- Mn₈Ge (space group I4/mmm, no. 139): r²SCAN (remark: doubtful: it includes the strain energy of another functional's geometry) ΔEf 0.43 eV per atom
- CoAg₂Cu₃Sn₆ (space group P3m1, no. 156): HSE06 calculated bandgap energy 0.00 eV
- C23H12F3NO6Se4 (space group P-1): rVV10 (remark: without LO-TO splitting) highest phonon wavenumber at q = 0 (without LO–TO splitting) 3174 cm⁻¹
- In₂Al₃As₄Sb (space group I4̄m2, no. 119): PET-MAD-S 1.6 (machine-learned potential) (remark: without LO-TO splitting) highest phonon wavenumber at q = 0 (without LO–TO splitting) 366 cm⁻¹
- Hf₄Pt₄TlInSb₂ (space group I4̄, no. 82): PET-OMat-S (machine-learned potential) (remark: without LO-TO splitting) highest phonon wavenumber at q = 0 (without LO–TO splitting) 185 cm⁻¹
- Ni2Cu2Zn (space group R-3m): r²SCAN density ρ 8.998 g/cm^3, ⟨dNN⟩ 2.479 angstrom, lattice parameter along the a axis 2.531 angstrom, c 30.93 angstrom, mean distance between the nickel site and the 12 closest atoms 2.498 angstrom
- Si₁₃C (space group I4̄m2, no. 119): PET-OMat-S (machine-learned potential) elastic constant C44 77.50 GPa, Voigt-Reuss-Hill Poisson ratio ν_VRH 0.225, Vickers hardness (empirical model) 9.622 GPa, longitudinal wave speed cL in a polycrystal 8.679 km s⁻¹, speed of sound (shear waves, polycrystal) 5.170 km s⁻¹, Debye temperature (elastic) 641.2 K
- Nb3Au2 (space group I4/mmm): LDA density of states N(E) averaged over approximately EF ± 0.2 eV 0.708 states/eV per atom
- carbon disulfide (space group P4₂/mnm, no. 136): mBEEF (remark: doubtful) mh* (harmonic average over directions) 1.268 m_e
- CsPCl6 (space group F-43m): PBEsol bulk elastic modulus 5 GPa
- Rb₂GeClBr₅ (space group I4mm, no. 107), +2.4% biaxial strain in the (001) plane, other dimensions held: DSH calculated lowest direct bandgap 3.819 eV
- CaFeO2 (space group P4/mmm), at 4 GPa: HSE06 (remark: doubtful) density of states N(E) averaged over approximately EF ± 0.2 eV 0.027 states/eV per atom
- SnGe4Se5 (space group Immm), -2% uniaxial strain along [001]: r²SCAN distance from Se to its farthest first-shell neighbor 2.939 angstrom
- LuScMn₄C₄ (space group F222, no. 22), +1.2% biaxial strain in the (001) plane: PET-MAD-S 1.6 (machine-learned potential) atomic volume 10.9 Å³/atom
- Pd3Sb2Sn3 (space group R-3m): HSE06 calculated bandgap energy 0.00 eV
- Hf₂TiTe₆ (space group C2/m, no. 12), +2% biaxial strain in the (100) plane, other dimensions held: HSE06+D3(BJ) calculated bandgap energy 0.00 eV
- ScFeNiGe₂ (space group I4̄m2, no. 119): PBEsol density ρ 6.970 g/cm^3, ⟨dNN⟩ 2.428 angstrom, lattice parameter along the a axis 3.804 angstrom, c 10.03 angstrom, mean distance between the iron site and the 4 closest atoms 2.297 angstrom
- CsGeSbCl₆ (space group P312, no. 149), on the lattice of CsGeSbBr6: HSE06 calculated bandgap energy 3.57 eV
- Pb₃SeTe₂ (space group Cmmm, no. 65), at 8 GPa: r²SCAN distance from Pb to its farthest first-shell neighbor 3.699 angstrom, volumetric change -12.69 %
- yttrium sulfide (space group P2₁/m, no. 11), on the lattice of Bi2S3: MACE-MPA-0 (machine-learned potential) bulk elastic modulus 17 GPa
- InAl₅SbAs₅ (space group Pmm2, no. 25): HSE06 calculated bandgap energy 1.23 eV
- Sn₂SeTe (space group Cm, no. 8), on the lattice of Pb2SeTe: B3LYP calculated bandgap energy 1.31 eV
- BaCuSeF (space group P4/nmm, no. 129): r²SCAN+D3(BJ) mh* (harmonic average over directions) 0.798 m_e
- W8Re (space group I4/mmm): HSE06 atomic volume 15.7 Å³/atom
- Pt₄CoNi (space group P4/nmm, no. 129), +3% shear strain between [110] and [001]: r²SCAN density of states N(E) averaged over approximately EF ± 0.4 eV 0.851 states/eV per atom, electron spin polarization in an energy window around EF -47.49 %, maximum spin magnetic moment on a single atom 2.195 μB
- MnFePtNi (space group Pmmm), at 1.5 GPa: TPSS density of states N(E) averaged over approximately EF ± 0.4 eV 0.806 states/eV per atom, maximum spin magnetic moment on a single atom 3.225 μB
- dimanganese boride (space group I4/mcm, no. 140), +3% uniaxial strain along [100]: AM05 calculated bandgap energy 0.00 eV; vs observed: unstrained Mn2B (phase not stated): band gap = 0 eV (a metal, no gap)
- Nb₂Co (space group P3̄m1, no. 164), -2% biaxial strain in the (0001) plane: PBEsol density of states N(E) averaged over approximately EF ± 0.2 eV 0.897 states/eV per atom, electron spin polarization in an energy window around EF 24.30 %, maximum spin magnetic moment on a single atom 0.886 μB, MAE (positive for easy axis) 0.021 meV per atom, Ku 0.232 MJ/m³, μ_orb of the most magnetic element 0.046 μB
- chalcopyrite-type CuPN₂: r²SCAN lattice parameter along the a axis 4.460 angstrom, c 7.671 angstrom, density ρ 5.334 g/cm^3, ⟨dNN⟩ 1.757 angstrom; vs observed: a = 4.503, c = 7.616 Å (powder X-ray diffraction)
- BaLa₂Nb₂O₉ (space group I4/mmm, no. 139), -0.5% uniaxial strain along [100]: r²SCAN calculated lowest direct bandgap 2.079 eV
- W₂MoAl₇Co (space group Cm, no. 8): vdW-DF2 atomic volume 15.3 Å³/atom
- Na₂UF₆ (space group Immm, no. 71): PBEsol ΔEf -3.22 eV per atom